DFT results

With SevenNet-0 (machine-learned potential), we obtain for C2 N2 Ti3 V1 [P4/mmm] a lowest zone-center optical phonon frequency (negative if imaginary) of 171.9 cm⁻¹. Calculations on Br5 Cl1 Cs2 Li4 [I-42m] (+3.6% shear deformation between [100] and [001]) with CAM-B3LYP yield a calculated direct gap Eg,dir of 8.838 eV. Calculations on Zr2STe2Se [Cm] with rVV10 (remark: doubtful: it relaxed to a cell whose proportions differ from the given one's by over 8%) yield a DOS within ~0.4 eV of EF of 0.205 states/eV per atom and a mixing enthalpy with respect to Cm Zr2SSe3 and Cm Zr2STe3 of -3.332 meV/atom. Calculations on paraelectric barium monoaluminate (uniaxially strained by +1.5% along [1-100], zero transverse strain) with rigid-ion Morse (force field) yield a ΔE vs. the undeformed cell of 1.233 meV/atom and a σ_uniaxial (tensile > 0) of 1.794 GPa. With PET-MAD-S 1.6 (machine-learned potential), we obtain for TiMoAl [P63/mmc] a mean atomic volume of 16 Å³ per atom. Calculations on Ag1 Cu1 Hg1 Se4 Si1 [I-4] with SCAN+rVV10 yield a mean atomic volume of 24 Å³ per atom. Calculations on VTi2Se6 (vanadium titanium selenide) [R-3] (using the SnTi2Se6 cell parameters) with rVV10 yield a DOS within ~0.2 eV of EF of 0.651 states/eV per atom, a near-EF spin polarization of 79.22 % and a highest spin magnetic moment among all atomic sites of 1.397 μ_B. In experiments on unstrained Si (Fd-3m), the volume is 20.02 Å³/atom (298 K, diffraction). Calculations on open-framework Si (Si24) [Cmcm] (+0.5% biaxial strain in the (010) plane) with PBEsol yield a mean atomic volume of 22 Å³ per atom. With DD-r2SCANH, we obtain for SrCd2O3 (strontium cadmium oxide) [P-3m1] a calculated energy band gap of 2.7 eV. Calculations on RuIr3 intermetallic [I4/mmm] with PBEsol+DMFT yield a maximum long-time d-shell magnetic moment in the paramagnetic phase of 0.116 μ_B, a max. instantaneous d moment of 1.563 μ_B and a quasiparticle mass renormalization of 1.060. Calculations on TiPdAu [I4mm] (-1% biaxial strain in the (110) plane) with PBEsol yield a calculated energy band gap of 0.0 eV. With r2SCAN+SOC, we obtain for HfTiWN3 (hafnium titanium tungsten nitride) [I4mm] a mean atomic volume of 11 Å³ per atom. Calculations on C1 Hf3 N3 Ti1 [Pm-3m] with r2SCAN+SOC yield a DOS within ~0.2 eV of EF of 0.356 states/eV per atom. Calculations on hexagonal-diamond germanium [P63/mmc] (initial structure: lonsdaleite) with r2SCAN (remark: doubtful: the gap is so narrow that the bands may be crossed or inverted) yield a calculated direct gap Eg,dir of 0.091 eV. Calculations on Ba2Au2In [Immm] with OFR2 yield a calculated energy band gap of 0.0 eV. Calculations on CdHg2ZnS4 (cadmium mercury zinc sulfide) [I-42m] with PET-OMAD-S (machine-learned potential) yield a c44 of 28.71 GPa, a ν_VRH of 0.358, a polycrystalline longitudinal elastic wave velocity vl of 3.776 km s⁻¹, a transverse acoustic velocity vT in polycrystalline form of 1.775 km s⁻¹ and a Debye temperature derived from elastic moduli of 207.8 K. With HSE06, we obtain for Ca2AlF8 (calcium aluminum fluoride) [C2/m] (+3% shear deformation between [100] and [010]) a lowest zone-center optical phonon frequency (negative if imaginary) of 89.69 cm⁻¹. Measurements on unstrained SiO2 (C2/c) find a volume of 12.71 Å³/atom (diffraction). Calculations on coesite (silicon dioxide) [C2/c] ((100) plane strained biaxially by +2.4%) with non-SCC DFTB (tight binding) yield a mean atomic volume of 11 Å³ per atom. Calculations on S1 Se5 Ti2 Zr1 [Cm] with optB86b-vdW (remark: doubtful: it includes the strain energy of another functional's geometry) yield a ΔEf of -1.3 eV per atom. Calculations on Al2 As2 In1 Sb1 [P3m1] with mTASK yield a calculated direct gap Eg,dir of 1.537 eV. With RPA@r2SCAN, we obtain for LaMo2Si2C [P4/mmm] a ΔEf of -0.5 eV per atom. With PBEsol, we obtain for ordered Mg0.4Zn0.6O [I4/mmm] ((001) plane strained biaxially by +2%) a ΔE vs. the undeformed cell of 5.742 meV/atom and a mean in-plane normal stress in the tension-positive convention of 4.780 GPa. With PBEsol, we obtain for Ag4SnSb (silver tin antimonide) [P4/mmm] (remark: without LO-TO splitting) an ω_max(Γ) of 147 cm⁻¹. In the lab, unstrained Ni2Si (Pnma) shows a band gap of 0 eV (metallic, no gap). Calculations on Ni2Si (dinickel silicide) [Pmmn] (using the Ni2Ge cell parameters) with LDA (VWN) yield a calculated energy band gap of 0.0 eV.